Computed values

- Ti2CoS4 (space group C2/m, no. 12): r2SCAN unit-cell parameter a 12.48 Å, b lattice parameter 3.365 Å, cell length c 5.834 Å, density ρ 4.317 g cm⁻³, average nearest-neighbour interatomic distance 2.338 Å, β (conventional cell) 117.3 deg; vs experiment: b = 3.404 Å (neutron powder diffraction, on the paper's own axes)
- YScSb2 (space group R-3m), Sn substituting for Sb, 1 in 14: r2SCAN unit-cell parameter a 4.278 Å, cell length c 20.94 Å, ⟨dNN⟩ (dopant site, 6-fold coordination) 3.017 Å, change in average atomic volume 0.084 %
- GaAg2ScS4 (space group I-4, no. 82), Hg atom occupying a Ga lattice site (Hg(Ga)), 1 of 5 replaced: HSE06 (remark: doubtful: it includes the strain energy of another functional's geometry) substitution energy 3.19 eV
- InGaWO6 (space group P-421m), (100) surface, 9.4 Å film: HISS+SOC E_vac − E_CBM 5.37 eV
- Ga2IrHf5 (space group Fmmm, no. 69), neutral Ir vacancy defect (v(Ir)), calculated in a cell of 32 atoms: r2SCAN average outward breathing displacement of the defect's nearest neighbours 0.135 Å, largest displacement of a host atom 0.229 Å
- (11-20) AlCrTaC surface (space group P-6m2, no. 187), t_film = 6.0 Å: r2SCAN (remark: doubtful) maximum spin magnetic moment on a single atom 2.676 μ_B
- PdCaO3 (space group P6322, no. 182): PBEsol bulk elastic modulus 106 GPa
- HfNbO4 (space group P-421m), P substituting for O (next to 2 Hf and 1 Nb), 1 in 16: SOGGA density of states within about 0.4 eV of the Fermi energy 0.386 states/eV per atom
- (010) ReLi5N4 surface (space group Pmmn, no. 59), t_film = 6.7 Å: HSE06 ionization potential 4.60 eV
- Nb2ZrHfN4 (space group P-6m2, no. 187): r²SCAN+D3(BJ)+SOC density of states within about 0.4 eV of the Fermi energy 0.362 states/eV per atom
- BiLa4Mg4Sb3O2 (space group Amm2, no. 38): PBEsol formation energy per atom -1.37 eV atom⁻¹
- In2Te (space group P-3m1, no. 164), neutral In self-interstitial (In(i)), indium-rich, 54 atoms/cell: r2SCAN E_f 1.11 eV
- hexagonal LaH3O3, neutral H vacancy defect (v(H)), vs. pure elements, 28 atoms/cell: HSE06 (remark: doubtful: it includes the strain energy of another functional's geometry) E_f 2.82 eV
- ScYN2 (space group Cmmm, no. 65), O atom occupying a N lattice site (O(N)) (site 4 of 4), 1 of 24 replaced: PBEsol calculated energy gap between occupied and unoccupied states 0.000 eV
- Cu3Au-type Cu3Pd, Re atom occupying a Pd lattice site (Re(Pd)), 1 of 8 replaced: r2SCAN density of states within about 0.4 eV of the Fermi energy 0.467 states/eV per atom
- Mn8Os2SiGe (space group C2/m): HSE06 net magnetization 2.48 μ_B/atom
- Al6PAsSb4 (space group P1, no. 1), Pb atom occupying an Al lattice site (Pb(Al)) (site 6 of 6), 1 of 24 replaced: PBEsol (remark: doubtful) calculated widest DOS gap near the Fermi level EF 0.241 eV
- NiPdScMg (space group F-43m, no. 216), neutral Mg vacancy defect (v(Mg)), calculated in a cell of 32 atoms: HSE06 density of states within about 0.4 eV of the Fermi energy 0.489 states/eV per atom
- Fe2BaP2O8 (space group R-3, no. 148): PBEsol maximum spin magnetic moment on a single atom 3.392 μ_B; vs experiment: ordered moment 5 μB (for Fe, powder neutron diffraction)
- (11-20) Sr2TeBr2 surface (space group P-3m1, no. 164), t_film = 7.1 Å: WC E_vac − E_CBM 2.23 eV
- AuPt3 (space group Cmmm, no. 65), Ga atom occupying an Au lattice site (Ga(Au)), 1 of 8 replaced: r2SCAN density of states within about 0.4 eV of the Fermi energy 0.998 states/eV per atom
- BaAgSF (space group P4/nmm), (100) surface, 12.6 Å film: PET-OMat-S (machine-learned potential) γ_surf 0.52 J m⁻²
- Mn3Fe3Sn2 (space group Pm): PBEsol calculated bandgap energy 0.00 eV
- (10-10) ZnMg5 surface (space group R32, no. 155), t_film = 4.6 Å: PBEsol γ_surf 0.83 J m⁻²
- (100) AlCu2LaMg surface (space group I-4m2, no. 119), t_film = 6.2 Å: HSE06 (remark: doubtful) density of states within about 0.2 eV of the Fermi energy 0.736 states/eV per atom
- InAuNiSn (space group C2/m), (010) surface, 10.3 Å film: SOGGA (remark: doubtful: it includes the strain energy of another functional's geometry) γ_surf 1.16 J m⁻²
- Ta2VO6 (space group P42/mnm), Sb substituting for Ta, 1 in 8: PBEsol (remark: not the ground state) substitution energy 4.31 eV
- Zn4PdSc (space group F-43m, no. 216), neutral H interstitial defect (H(i)), calculated in a cell of 24 atoms: r²SCAN+SOC density of states within about 0.4 eV of the Fermi energy 0.528 states/eV per atom
- (110) GaCu4Y5 surface (space group P4/mmm, no. 123), t_film = 9.7 Å: LDA density of states within about 0.2 eV of the Fermi energy 0.844 states/eV per atom
- Pd5Pt4Ge4 (space group P-1, no. 2), neutral Ge vacancy defect (v(Ge)), vs. pure elements, 26 atoms/cell: PET-OMat-S (machine-learned potential) E_f 1.73 eV
- Bi2SbSe3 (space group P-3m1, no. 164), neutral Bi vacancy defect (v(Bi)) (site 1 of 2), vs. pure elements, 36 atoms/cell: LDA (remark: doubtful: it includes the strain energy of another functional's geometry) E_f 2.66 eV
- ErCuPb (space group P63mc): HISS density of states within about 0.2 eV of the Fermi energy 0.109 states/eV per atom, DOS spin polarization near EF 16.83 %, maximum spin magnetic moment on a single atom 3.028 μ_B